DFT results

Q: What does DFT (LDA) give for CaLi4Sb2 (R-3m)?
A: The hole mass (harmonic mean over directions) is 0.265 m_e.

Q: What does PET-OMAD-S (machine-learned potential) give for BP (P63/mmc)?
A: The volume is 10 Å³/atom.
Experimentally, BP (F-43m) has a volume of 11.68 Å³/atom (diffraction).

Task: estimate the DFT-PBEsol result for Ag2CuGeS4 (I-4).
Answer: density of states within about 0.2 eV of the Fermi level 0.672 states/eV per atom

Task: estimate the r²SCAN+D3(BJ) result for GaInSe2Te (Cm).
Answer: lowest optical phonon at the zone centre (negative if imaginary) 15.44 cm⁻¹

Q: What does PET-OMAD-S (machine-learned potential) give for Al2BaC2 (P-3m1)?
A: The elastic constant C44 is 72.47 GPa, the Poisson's ratio (Hill average) is 0.204, the longitudinal speed of sound in a polycrystal is 6.596 km/s, the transverse speed of sound in a polycrystal is 4.022 km/s and the elastic Debye temperature is 534.8 K.

Task: estimate the DFT-r2SCAN result for Heusler Fe2MnSi (+2.4% [110]/[001] shear strain).
Answer: magnetic moment 0.8 μB/atom
In experiments on unstrained Fe2MnSi (L2_1, Fm-3m), the saturation moment per atom is 0.44 μB.

Task: estimate the DFT-r2SCAN result for Mn2As (P4/nmm) (remark: doubtful; without LO-TO splitting).
Answer: highest zone-center phonon 266 cm-1

Task: estimate the PET-OMat-S (machine-learned potential) result for chalcopyrite CuAlSe2 (I-42d) (remark: without LO-TO splitting).
Answer: highest zone-center phonon 351 cm-1

Task: estimate the DFT-HSE06 result for LaSnO (P4/nmm).
Answer: volume 23 Å³/atom

Q: What does DFT-r2SCAN give for Co4NbTa3Ge4 (P-43m)?
A: The density is 10.61 g/cm³, the mean distance to the nearest neighbour is 2.453 Å, the lattice constant a is 5.665 Å, the mean distance from Nb to its 4 nearest neighbours is 2.454 Å and the mean distance from Ta to its 4 nearest neighbours is 2.453 Å.

Task: estimate the DFT-PBEsol result for 1T-PdSe2 (+2% uniaxial strain parallel to [0001]).
Answer: volume 19 Å³/atom
In experiments on unstrained PdSe2 (Pbca), the volume is 21.20 Å³/atom (diffraction).

Q: What does SCAN give for SnLaZn (I4/mmm) (remark: doubtful: it includes the strain energy of another functional's geometry)?
A: The formation energy is -0.6 eV/atom.

Q: What does AM05 give for PdCa3Ba (Pm-3m)?
A: The volume is 36 Å³/atom.

Task: estimate the BEEF-vdW result for WMo5Pt2 (P-4m2).
Answer: volume 16 Å³/atom

Q: What does DFT-PBEsol give for BeTe (F-43m) (+3.38% shear strain between [110] and [001])?
A: The energy relative to the unstrained cell is 3.964 meV/atom and the shear stress is 1.700 GPa.

Q: What does GFN1-xTB (tight binding) give for TiSe (P-6m2)?
A: The lowest optical phonon at the zone centre (negative if imaginary) is 194.6 cm⁻¹.

Q: What does DFT-PBEsol give for YbTl2Cl4 (I4/mmm) (cell parameters taken from Cs2YbCl4) (remark: doubtful: the gap is so narrow that the bands may be crossed or inverted)?
A: The computed band gap is 0.1 eV.

Task: estimate the DFT-r2SCAN result for Os5MnV4 (Amm2).
Answer: density 14.97 g/cm³, mean distance to the nearest neighbour 2.512 Å, lattice constant a 4.211 Å, lattice constant b 4.211 Å, lattice constant c 15.14 Å and mean distance from Mn to its 8 nearest neighbours 2.612 Å

Q: What does rigid-ion Morse (force field) give for γ-Mg2GeO4 (+2% biaxial strain parallel to (001), zero out-of-plane strain)?
A: The energy relative to the unstrained cell is 9.249 meV/atom and the mean in-plane stress, positive in tension is 6.748 GPa.

Task: estimate the DFT-PBEsol result for Zn3Au2Sc3 (P-62m).
Answer: density of states within about 0.2 eV of the Fermi level 0.765 states/eV per atom

Task: estimate the PBEsol+SOC result for AgAuPdSr (I-4m2) (cell parameters taken from CaPdAuAg).
Answer: density of states within about 0.2 eV of the Fermi level 0.245 states/eV per atom and mean Fermi velocity 8.242 10⁵ m/s

Task: estimate the DFT-r2SCAN result for NiRhSi2 (P4mm).
Answer: volume 12 Å³/atom

Q: What does TASK give for NiFe2W (P4/mmm) (pressurized to 5 GPa)?
A: The magnetic moment is 0.5 μB/atom.

Task: estimate the DFT-r2SCAN result for RuLuRbH6 (F-43m).
Answer: formation energy -0.3 eV/atom

Q: What does DFT-r2SCAN give for WRe2S5Te (Cm) (remark: doubtful: it includes the strain energy of another functional's geometry)?
A: The formation energy is -0.5 eV/atom.

Task: estimate the DFT-PBEsol result for Pt2YSc (Amm2).
Answer: formation energy -1.2 eV/atom

Task: estimate the M08-HX result for Li4Rb4Te3Se (I4mm).
Answer: computed band gap 4.7 eV

Task: estimate the DFT-PBEsol result for Na2GeSeTe (P21/m).
Answer: computed smallest direct gap 1.092 eV

Task: estimate the PET-OMat-S (machine-learned potential) result for GaCuSeTe (Cc).
Answer: lowest optical phonon at the zone centre (negative if imaginary) 55.16 cm⁻¹

Task: estimate the DFT-PBEsol result for delta-Pd2Al3 (P-3m1) (at 1.5 GPa).
Answer: density of states within about 0.2 eV of the Fermi level 0.232 states/eV per atom

Q: What does HSE12 give for CdSe (P42/mnm) (+3.6% [110]/[001] shear strain)?
A: The computed band gap is 1.9 eV.
Experiment gives unstrained CdSe (hexagonal (α)) a band gap of 1.7 eV (direct).

Task: estimate the DFT-HSE06 result for Ag2CaGeS4 (I222) (+1.5% uniaxial strain parallel to [100]).
Answer: longest distance from Ca to its first shell of neighbours 2.888 Å